HSE06 run on TeO3 in Pnma finished: calculated least direct gap = 2.95 eV, calculated band gap with spin-orbit coupling = 2.93 eV [observed: TeO3 (R-3c): band gap 3.1 eV (reanalysis of a published diffuse reflectance spectrum)]
r²SCAN run on ThSnGe in Cmcm, (021) surface (remark: on (021), next to Ge, Sn and Th) finished: barrier to splitting gaseous H2 in r2SCAN = 0.48 eV, barrier to splitting adsorbed H2 in r2SCAN = 0.62 eV, transition-state energy for splitting H2 in r2SCAN = 0.48 eV, energy of H2's fragments side by side in r2SCAN = 0.04 eV
HSE06 run on TlInSe2 in I-42d finished: calculated least direct gap = 2.65 eV [observed: TlInSe2 (TlSe type, I4/mcm): smallest direct gap 1.36 eV (single crystal, forbidden direct transition fit, optical absorption)]
r²SCAN run on ThMnB₂ in Pnma, #62 finished: formation energy = -0.32 eV/atom
r²SCAN run on Zr₅Al₃C in P6₃/mcm, #193 finished: volume = 18.7 Å³/atom
r2SCAN+rVV10 run on Nb3VO6(SO4)4 in P-1 finished: bulk modulus = 35 GPa
r²SCAN run on Hf₂TaC₃ in I4/mmm, #139 finished: calculated band gap = 0.00 eV
r²SCAN run on Ca₈As₂S₅ in P2₁/c, #14 finished: density = 2.80 g/cm³, energy above competing phases = 29 meV/atom, cohesive energy = 4.55 eV/atom
HSE06 run on Pm2O3 in C2/m (remark: 4f levels left out) finished: calculated band gap = 5.20 eV
r²SCAN run on GdAg₂₄AlRh₆F₄₈ in P1, #1 finished: shear modulus = 10 GPa, Young's modulus = 29 GPa
r2SCAN+U run on inverse spinel NiAl₂O₄ in Imma, #74 finished: volume = 9.3 Å³/atom
r²SCAN run on Si₂O₃Cl₂ in R-3, #148, temperature: 300, carriers: electrons, doping: 19 finished: mobility of electrons at 300 K by AMSET along the second-best axis = 89 cm²/(V s), share of polar phonons in the pure crystal's scattering of electrons at 300 K = 98 %, rate at which polar phonons scatter electrons in the pure crystal at 300 K = 34.0 per ps, mobility with 10¹⁹ electrons per cm³ at 300 K by AMSET = 35 cm²/(V s), conductivity with 10¹⁹ electrons per cm³ at 300 K by AMSET = 56 S/cm, peak power factor with electrons at 300 K by AMSET along the best axis = 3.0 μW/(cm K²)
HSE06 run on La2W2O9 in P-1 finished: calculated least direct gap = 4.63 eV, density = 7.44 g/cm³, energy above competing phases = -5 meV/atom
HSE06 with spin-orbit coupling where it matters, over all directions run on MgCdBe2S4 in P21, carriers: electrons finished: electron effective mass = 0.37 m_e
r²SCAN run on Sn₂(CN₂)₃(10-11) slab in R-3c, #167 finished: surface energy = 0.32 J/m2
r2SCAN+rVV10 run on CsSc₁₅In₁₂Hf₃Se₃₆ in P2/m, #10, spin polarisation off finished: volume = 27.7 Å³/atom
r²SCAN run on Zr₂Si₃(102) slab in Pmma, #51 finished: work function = 4.35 eV
r2SCAN+U run on Ba₁₀CoMo₉O₄₀ in I-4, #82 finished: volume = 16.7 Å³/atom
r²SCAN run on Rb2Cu2HfTe4 in P42/mcm finished: shear modulus = 14 GPa, Young's modulus = 36 GPa
r²SCAN run on YGe3 in Cmcm, (131) surface finished: adsorption energy of whole H2 in r2SCAN = -0.21 eV
PBEsol, with faces that a learned potential relaxed and DFT didn't run on stannite-type Cu₂HgSiTe₄ finished: formation energy of a 5 nm particle, from slabs that a learned potential relaxed and DFT didn't = 0.025 eV per atom
r2SCAN, harmonic run on orthorhombic CaTiO₃ in Pnma, #62 finished: highest phonon at Γ without the LO shift by r2SCAN = 813 cm⁻¹, lowest phonon among the waves that double the cell (negative if imaginary) by r2SCAN = 50 cm⁻¹, top of the phonon spectrum by r2SCAN = 813 cm⁻¹
HSE06 run on YAlBr₆ in P-1, #2 finished: calculated band gap = 3.96 eV
r²SCAN run on SmPd₂Al₃ in P6/mmm, #191 finished: formation energy = -0.90 eV/atom